Simulation summary

- Mn5Si3O12 (Ia-3d): r2SCANh volume 10 Å³/atom; vs experiment: volume = 10.40 Å³/atom (diffraction)